Within r²SCAN, Zr3C2O2 (R-3m) is found to have a mean atomic volume of 12.4 Å³/atom.
Mn2Sc3AlO8 (P4332) was studied in r²SCANh, where its mean atomic volume equals 11.6 Å³/atom.
Ti2Au3C (P-3m1) was studied in r²SCAN, where its mean atomic volume equals 15.2 Å³/atom.
Within r²SCAN+rVV10, rocksalt MgSe is found to have a mean atomic volume of 20.3 Å³/atom.
Within r²SCAN+rVV10, Ca2Mg2RuO2 (I4/mmm) is found to have a mean atomic volume of 14.9 Å³/atom.
BaSnTeSe (P4/nmm) was studied in optB86b-vdW, where its mean atomic volume equals 34.2 Å³/atom.
Mg11As4Se5 (I-4m2) was studied in r²SCAN, where its mean atomic volume equals 25.1 Å³/atom.
Pb2ZrTiO8 (P2/c) was studied in r²SCAN+rVV10, where its mean atomic volume equals 12.3 Å³/atom.
PtSnS4 (P-3m1) was studied in r²SCAN+rVV10, where its mean atomic volume equals 20.9 Å³/atom.
As measured, La4PdO7 (C2/m) has a volume of 15.51 Å³/atom (diffraction). La4PdO7 (C2/m) was studied in HSE06, where its mean atomic volume equals 15.4 Å³/atom.
Within r²SCAN, MgGa2SnN4 (Pmn21) is found to have a mean atomic volume of 12.6 Å³/atom.
La12YAl3N6 (P4/mmm) was studied in r²SCAN, where its mean atomic volume equals 24.2 Å³/atom.
In experiments on Zn(NH2)2 (I41/acd), the volume is 8.73 Å³/atom (diffraction). Within HSE06, Zn(NH2)2 (I-42d) is found to have a mean atomic volume of 10.4 Å³/atom.
YNbN2 (P63/mmc) was studied in HSEsol, where its mean atomic volume equals 11.8 Å³/atom.
Within r²SCAN, CoBe2Al4 (Cmcm) is found to have a mean atomic volume of 12.7 Å³/atom.
In experiments on SiI3 (R-3), the volume is 40.90 Å³/atom (173 K, diffraction). Within HSE06+D3, SiI3 (Pnma) is found to have a mean atomic volume of 39.1 Å³/atom.
KNaNi2Rh2AlSi3 (P4mm) was studied in r²SCAN, where its mean atomic volume equals 17.7 Å³/atom.
Within r²SCAN, Sc4ZrN5 (I4/mmm) is found to have a mean atomic volume of 11.5 Å³/atom.
Within r²SCAN, Zr3Te8O22 (P-1) is found to have a mean atomic volume of 16.2 Å³/atom.
Within r²SCAN, Ca15Tc(O2)16 (I4/mmm) is found to have a mean atomic volume of 12.0 Å³/atom.
Within r²SCAN, SrCaCuScO3S (P4/nmm) is found to have a mean atomic volume of 14.9 Å³/atom.
Rh4Zr3Te4 (P-43m) was studied in r²SCAN+rVV10, where its mean atomic volume equals 22.4 Å³/atom.
Sr15SnW8O40 (P1) was studied in r²SCAN, where its mean atomic volume equals 14.0 Å³/atom.
Within r²SCAN, PdAuO2 (Pmmm) is found to have a mean atomic volume of 13.8 Å³/atom.